| Compound | Space group | System | Theory | Remark | V/N [Å^3/atom] | observed |
|---|---|---|---|---|---|---|
| ScCu$_{2}$PS$_{2}$ | I4/mmm | -2% uniaxial deformation along [100] | PET-OMAD-S (machine-learned potential) | - | 18 | - |
| AgCuAl$_{2}$ | P4mm | -3% uniaxial deformation along [100] | EAM (force field) | - | 16 | - |
| CsNiCl$_{3}$ | P6$_{3}$/mmc | +2.4% uniaxial deformation along [0001] | DFT-PBEsol | - | 26 | unstrained CsNiCl3 (P63/mmc): volume 25.93 Å³/atom (100 K, diffraction) |
| InAlPBi | R3m | -3% (0001) biaxial strain | MACE-MPA-0 (machine-learned potential) | - | 29 | - |
| VNb$_{2}$TaC$_{4}$ | R3m | +1% uniaxial deformation along [0001] | DFT-PBE | - | 11 | - |
| Ga$_{3}$AlN$_{4}$ | Pmc2$_{1}$ | -3% uniaxial deformation along [100] | PET-OMAD-S (machine-learned potential) | - | 11 | - |
| B1 NaI | - | P = 0.5 GPa | SevenNet-l3i5 (machine-learned potential) | - | 34 | NaI (Fm-3m) at ambient pressure: volume 33.90 Å³/atom (diffraction) |
| ZnO | - | - | DFT-PBE | - | 12 | volume 11.90 Å³/atom (293 K, diffraction) |
| hcp Fe | - | - | DFT-PBE | doubtful | 10 | Fe (Im-3m): volume 11.64 Å³/atom (10 K, diffraction) |
| rock-salt SnP | - | -4.5% uniaxial deformation along [001] | DFT-r2SCAN | - | 21 | - |
| Ba$_{2}$CaMoO$_{6}$ | I4/m | - | DFT (LDA) | - | 14 | Ba2CaMoO6 (Fm-3m): volume 14.71 Å³/atom (diffraction) |
| hexagonal graphite (C) | - | +3% (0001) biaxial strain | rVV10 | - | 9 | unstrained C (P63/mmc): volume 8.82 Å³/atom (diffraction) |
| GaAlN$_{2}$ | P3m1 | -1.6% (0001) biaxial strain | PET-OMAD-S (machine-learned potential) | - | 11 | - |
| Sc2AlN3 | P-3m1 | - | PET-MAD-S 1.6 (machine-learned potential) | - | 10 | - |
| Cd$_{3}$S$_{2}$Te | P3m1 | - | DFT (LDA) | - | 26 | - |
| Li$_{2}$PdAl | F$\bar{4}$3m | - | DFT-r2SCAN | - | 14 | volume 13.72 Å³/atom (diffraction) |